CHGNet 0.3.0 (machine-learned potential) predicts that SrCaZrCrO₆ [Pmmm] has an atomic volume of 12.9 Å³ per atom.
PET-MAD-S 1.6 (machine-learned potential) gives ScTi4TaGa8 [C2/m] an atomic volume of 16.3 Å³ per atom.
GGA-PBEsol gives Mg₅ZnS₆ [C2/m] (+1% [100] uniaxial strain) an atomic volume of 17.2 Å³ per atom.
GGA-PBE gives TiSi₂O₆ [C222] (ε_biax = -2% in the (001) plane) an atomic volume of 15.7 Å³ per atom.
GGA-PBEsol predicts that rhombohedral Al₄C₃ has an atomic volume of 11.5 Å³ per atom. In the lab, it shows a volume of 11.42 Å³/atom (diffraction).
GGA-PBEsol predicts that ordered CoAgIn₁.₅Al₁.₅ [Pm] (ε_biax = -1.5% in the (001) plane) has an atomic volume of 17.2 Å³ per atom.
GGA-PBE predicts that Sc2O3 [R-3c] has an atomic volume of 11.9 Å³ per atom. Measurements on Sc2O3 (Ia-3) find a volume of 11.96 Å³/atom (diffraction).
AM05 gives BaGeZr₂O₆ [Pmm2] an atomic volume of 14.4 Å³ per atom.
MACE-MPA-0 (machine-learned potential) gives Y₂O₃ [R3̄c] an atomic volume of 14.9 Å³ per atom. In experiments on Y2O3 (Ia-3), the volume is 14.90 Å³/atom (295 K, diffraction).
r²SCAN predicts that In3Ag5S4 [Cm] has an atomic volume of 25.7 Å³ per atom.
GGA-PBEsol gives ordered Sn₀.₁₂₅Si₀.₃₇₅Ge₀.₅ [I4̄2m] an atomic volume of 22.8 Å³ per atom.
GGA-PBEsol predicts that NbCoPb [F4̄3m] (ε_biax = +1.5% in the (110) plane) has an atomic volume of 18.1 Å³ per atom.
rigid-ion Morse (force field) gives Sc₂GeSiO₇ [Cm] an atomic volume of 12.1 Å³ per atom.
MACE-MPA-0 (machine-learned potential) gives Sr2RuNbO6 [P4/mmm] (at 3 GPa) an atomic volume of 12.9 Å³ per atom.
GGA-PBEsol predicts that ordered In₀.₅Al₀.₅P [R3m] (at a pressure of 8 GPa) has an atomic volume of 20.9 Å³ per atom.
GFN1-xTB (tight binding) gives 3R-MoSSe [R3m] (remark: doubtful: it relaxed to a cell whose proportions differ from the given one's by over 8%) an atomic volume of 18.6 Å³ per atom.
SevenNet-0 (machine-learned potential) predicts that Cu4In7Sb [R3m] has an atomic volume of 22.2 Å³ per atom.
GGA-PBEsol predicts that VTiCN [P4/mmm] has an atomic volume of 9.1 Å³ per atom.
PBE+D3(BJ) predicts that TiSn₂S₅Se [P3m1] (+0.75% [0001] uniaxial strain) has an atomic volume of 21.7 Å³ per atom.
MACE-MPA-0 (machine-learned potential) gives CaAlGe [P6̄m2] an atomic volume of 22.9 Å³ per atom.
PET-OMat-S (machine-learned potential) predicts that Mo [I4/mmm] has an atomic volume of 16.1 Å³ per atom. When Mo (Im-3m) is measured, the volume is 15.58 Å³/atom (diffraction).
GGA-PBEsol predicts that Ti₄CN [I4̄m2] (ε_biax = +1% in the (001) plane) has an atomic volume of 12.9 Å³ per atom.
MACE-MPA-0 (machine-learned potential) gives ordered Ta₀.₅Nb₀.₅O₂ [Cmmm] an atomic volume of 12.1 Å³ per atom.
r²SCAN gives ordered InSb₀.₇₅P₀.₂₅ [P4̄3m] an atomic volume of 32.6 Å³ per atom.